Crystal & Space group & Theory & Remark & Calculated band gap E$_{g}$ [eV] & lab value \\
\hline
mercury beryllium oxide (HgBe$_{3}$O$_{4}$) & #4 & r2SCAN+rVV10 & - & 1.58 & - \\
TaScON$_{2}$ & #12 & DFT (r2SCAN) & - & 1.22 & - \\
bismuth sulfide (BiS$_{2}$) & #12 & G0W0 with spin-orbit coupling & - & 1.27 & band gap = 1.1 eV (monoclinic high-pressure phase, powder, UV-Vis-NIR spectroscopy) \\
MgCo2O3 & Immm & r2SCAN+U & - & 2.90 & - \\
scandium zirconium nitride (Sc$_{4}$ZrN$_{2}$) & #36 & DFT (r2SCAN) & - & 0.00 & - \\
platinum aluminum oxide (Pt$_{3}$AlO$_{2}$) & #166 & DFT (r2SCAN) & - & 0.00 & - \\
zinc indium nitride (Zn$_{3}$InN$_{3}$) & #3 & DFT (r2SCAN) & - & 0.00 & - \\
Y2MoO7 & P-1 & r2SCAN+rVV10 & - & 1.59 & - \\
strontium oxide (SrO$_{2}$) & #87 & DD-RSH-CAM with spin-orbit coupling & - & 7.69 & - \\
cobalt manganese sulfide (Co$_{2}$Mn$_{5}$S$_{8}$) & #8 & DFT (r2SCAN) & - & 0.00 & - \\
nickel manganese sulfide (NiMnS$_{2}$) & #122 & r2SCAN+rVV10 & - & 0.00 & - \\
terbium osmium oxide (TbOsO$_{4}$) & #14 & hybrid DFT (HSE06) & 4f levels left out & 2.10 & - \\
Cu$_{2}$GeSb$_{2}$S$_{6}$ & #111 & hybrid DFT (HSE06) & - & 1.70 & - \\
Li3B4O6N & Cc & hybrid DFT (HSE06) & - & 9.50 & - \\
platinum chromium telluride (Pt$_{2}$Cr$_{3}$Te$_{4}$) & #156 & DFT (r2SCAN) & - & 0.00 & - \\
thulium scandium sulfide (Tm$_{3}$ScS$_{6}$) & #12 & GW (G0W0 from r2SCAN) & 4f levels left out & 3.02 & - \\